LiScBi2O6 (R3, #146) by HSE06 => volume 13.9 Å^3/atom
Pb7Si2C3 (P3m1, #156) by HSE06 => N(E) within ~0.4 eV of EF 0.318 states/eV per atom
TiCo7 (P-6m2, #187) by EAM (force field) (remark: without LO-TO splitting) => highest Γ-point phonon frequency 352 cm^-1
V10FeCo (I4/mmm), on the lattice of Nb10FeCo by PBEsol (remark: doubtful) => N(E) within ~0.4 eV of EF 1.575 states/eV per atom, spin polarization near the Fermi level -5.18 %, maximum atom-resolved spin moment 2.300 Bohr magnetons
PdBi (Pmma) by rev-vdW-DF2 => density 11.49 g/cc, mean NN distance 2.773 angstrom, a 5.768 angstrom, unit-cell edge length b 4.181 angstrom, length of lattice vector c 7.558 angstrom, average first-shell bond length around the Pd site 2.992 angstrom [measured: PdBi (sobolevskite, P63/mmc): density = 11.88 g/cm³ (X-ray density)]
HfAlGe (Cmcm, #63), biaxial ε∥ = -1.5%, (001) plane by vdW-DF-C09 => calculated energy gap 0.00 eV
Pb3Mg3SSe5 (P3m1, #156) by PBEsol => volume 23.8 Å^3/atom
C4H6Cl10Si4 (P-1, #2), at 2 GPa by r²SCAN+rVV10 => average electron effective mass 1.78 m_e
Ba6Bi3N2 (I4/mmm, #139), +2% strain applied along the [110] axis by vdW-DF2 => N(E) within ~0.4 eV of EF 1.241 states/eV per atom
VAl2 (I4/mmm, #139) by r²SCAN (remark: not the ground state) => magnetization M 0.34 μB/atom
Be2PbS3 (P-3m1, #164) by HSE06 (remark: doubtful: it includes the strain energy of another functional's geometry) => ΔHf -0.41 eV atom⁻¹
SrGeTe2 (P4/mmm, #123) by HSE06 => calculated energy gap 1.23 eV
Ca3PbH2 (Cmcm, #63) by r²SCAN => volume 22.3 Å^3/atom [measured: volume = 22.45 Å³/atom (296 K, diffraction)]
In2GeF4 (I4/mmm, #139) by LDA => ΔHf -1.92 eV atom⁻¹
PbHfSiO5 (C2/c, #15), biaxial ε∥ = -1.5%, (100) plane by r²SCAN => a 6.931 angstrom, unit-cell edge length b 9.065 angstrom, length of lattice vector c 7.381 angstrom, density 7.739 g/cc, mean NN distance 1.806 angstrom, min. O–1NN distance 1.637 angstrom
MnCo3 (P63/mmc, #194), under biaxial strain of +2% in the (0001) plane, other dimensions fixed by r²SCAN => magnetization M 2.26 μB/atom [measured: unstrained Co0.75Mn0.25 (alloy, Fm-3m): saturation moment per atom = 0.5 μB (magnetisation)]
C2ZnN2Se2 (P21/c, #14) by r²SCAN+D3(BJ) => average electron effective mass 1.13 m_e
LuScSi2 (Amm2, #38) by r²SCAN => K0 104 GPa
CoIr2Al4 (C2/m, #12) by optPBE-vdW => N(E) within ~0.2 eV of EF 0.618 states/eV per atom
Ni4CoSn (C2/m, #12) by v2-sregTM => N(E) within ~0.2 eV of EF 0.853 states/eV per atom, spin polarization near the Fermi level -48.30 %, maximum atom-resolved spin moment 1.567 Bohr magnetons
Ag4In2SnSb (Pm, #6) by HSE06 => ΔHf 0.04 eV atom⁻¹
Mg2RhCuO6 (R3, #146), +2% strain applied along the [11-20] axis by PBEsol => strain-induced change in total energy 2.123 meV/atom, uniaxial stress (tension positive) 3.555 GPa
Zr2Si (I4/mcm, #140), +2.4% strain applied along the [110] axis by CHGNet 0.3.0 (machine-learned potential) => strain-induced change in total energy 2.892 meV/atom, uniaxial stress (tension positive) 1.976 GPa
fcc Ar (Fm-3m), at 2 GPa by HSE06+D3 (remark: doubtful) => harmonic average of the effective mass of holes over crystal directions 1.952 m_e
Rh6CuNiAl4 (I4/mmm, #139) by r²SCAN => magnetization M 0.15 μB/atom
SrAgO2 (Cmmm, #65) by HSE06 (remark: doubtful: it includes the strain energy of another functional's geometry) => ΔHf -1.37 eV atom⁻¹
Fe2MnPd (Fm-3m) by LDA => N(E) within ~0.2 eV of EF 1.500 states/eV per atom, average Fermi velocity 1.790 10⁵ m/s, spin polarization near the Fermi level -16.18 %, maximum atom-resolved spin moment 2.715 Bohr magnetons
Mo3S4Se2 (Cm, #8), at 2 GPa by r²SCAN+D3(BJ) => harmonic average of the effective mass of holes over crystal directions 0.691 m_e
Ru2Te (P63/mmc, #194) by PBEsol => K0 193 GPa
V3B2 (P4/mbm, #127), biaxial ε∥ = -0.8%, (001) plane by r²SCAN (remark: doubtful: two programs disagree under PBEsol) => power reflection coefficient at 589 nm 53.93 %, extinction coefficient at 589 nm 3.180, extinction coefficient at 193 nm 2.416
SrAg2SnS4 (I222, #23), -0.8% strain applied along the [010] axis by BLYP => strain-induced change in total energy 0.056 meV/atom, uniaxial stress (tension positive) -0.083 GPa
Zr4C2PSe (P-6m2, #187) by r²SCAN+SOC => N(E) within ~0.2 eV of EF 0.358 states/eV per atom